Q: What does r²SCAN give for Sc4Hf3O12 (P-1, No. 2)?
A: The shear modulus G is 82 GPa and the elastic modulus is 217 GPa.

Q: What does r²SCAN give for Ca2SnGe2 (P4/mbm)?
A: The total magnetic moment per atom is 0.00 Bohr magnetons per atom.

Q: What does the study of adsorption in HSE06 (starting from r2SCAN's structures) give for the (011) Ca6Pd5 surface (Immm, No. 71)?
A: The OH adsorption energy (HSE06) is -1.86 eV, the O adsorption energy (HSE06) is -1.47 eV and the HSE06 adsorption energy difference E_ads(O) − E_ads(OH) is 0.39 eV.

Task: estimate the the study of a defect (r2SCAN, against HSE06's band edges) result for a substitutional boron impurity at the silicon site in pyrochlore-type Sc2Si2O7.
Answer: ΔH_f of the defect at E_F = E_VBM + E_g/2 in its most favorable growth limit 2.65 eV

Q: What does r2SCAN+rVV10 give for Gd4PbSb2 (I-42d, No. 122)?
A: The D_calc is 8.89 g/cm^3, the energy above the lowest-energy combination of other phases is 5 meV atom⁻¹, the cohesive energy is 4.76 eV atom⁻¹ and the D(E_F) is 0.43 per eV per atom.

Q: What does r²SCAN give for the (11-20) surface of Cu2AgSn (P63/mmc) (slab: large)?
A: The energy of adsorption of H2O (r²SCAN meta-GGA) is -0.36 eV, the energy of adsorption of NH3 (r²SCAN meta-GGA) is -0.68 eV and the E_ads(H2O) − E_ads(NH3) (r2SCAN) is 0.322 eV.

Task: estimate the optB86b-vdW result for the (010) LaTe3 surface (Cmcm, No. 63).
Answer: WF 5.21 eV
Experiment gives LaTe3 (Cmcm) a work function of 4.7 eV (film, 20 nm, (010) face, Kelvin probe force microscopy immediately after exfoliation).

Q: What does r²SCAN give for CaMo2O4 (I-4m2, No. 119)?
A: The total magnetic moment per atom is 0.00 Bohr magnetons per atom.

Task: estimate the the study of a defect (r2SCAN+rVV10, against HSE06's band edges) result for a substitutional lithium impurity at the cadmium site in HgCd2S3 (Cc, No. 9).
Answer: ΔH_f of the defect at E_F = E_VBM + E_g/2 in its most favorable growth limit 0.43 eV

Task: estimate the r²SCAN result for USc2Ni9 (R-3m, No. 166).
Answer: total magnetic moment per atom 0.06 Bohr magnetons per atom

Task: estimate the r²SCAN result for the (10-11) AlB2-type ThSi2 surface.
Answer: WF 3.78 eV

Q: What does r2SCAN+rVV10 give for TlAgTe (Pnma, No. 62)?
A: The D_calc is 8.76 g/cm^3, the energy above the lowest-energy combination of other phases is -12 meV atom⁻¹ and the cohesive energy is 2.90 eV atom⁻¹.